Computed values

crystal	space group	method	result	observed
Cr3C2	Pnma	r²SCAN+rVV10	μ_spin(Cr) 1.58 μB; μ_spin(C) 0.08 μB	-
Ba2Cu3O4Cl2	I4/mmm	LAK	atomic volume 19.9 Å3/atom	volume 19.10 Å³/atom (diffraction)
inverse spinel CoFe2O4	Imma	r²SCAN	unit cell dimension a 5.907 Å; b-axis lattice constant 5.868 Å; c-axis lattice parameter 8.364 Å	-
MnSiO3	P21/c	PBEsol	elastic stiffness constant C33 232 GPa; elastic stiffness constant C44 48.9 GPa; elastic stiffness constant C66 34.8 GPa	-
AlB2-type HfB2	P6/mmm	r²SCAN	cohesive energy 7.32 eV per atom	cohesive energy 494 kcal/mol, or 7.14 eV per atom (derived from the formation enthalpy)
spinel CdCr2Se4	Fd-3m	PBE	isotropic shear modulus 25.3 GPa; effective isotropic Young modulus Y 67.3 GPa; Poisson's ratio (polycrystalline average) 0.331; elastic stiffness constant C11 89.1 GPa; elastic stiffness constant C12 54.9 GPa; elastic stiffness constant C13 54.9 GPa	-
B20 FeGe	P213	MS2	unit cell dimension a 4.597 Å	a = 4.701 Å (cubic B20, 290 K)
Cs2KMnF6	Fm-3m	PBE+U	μ_spin(Mn) 3.33 μB	-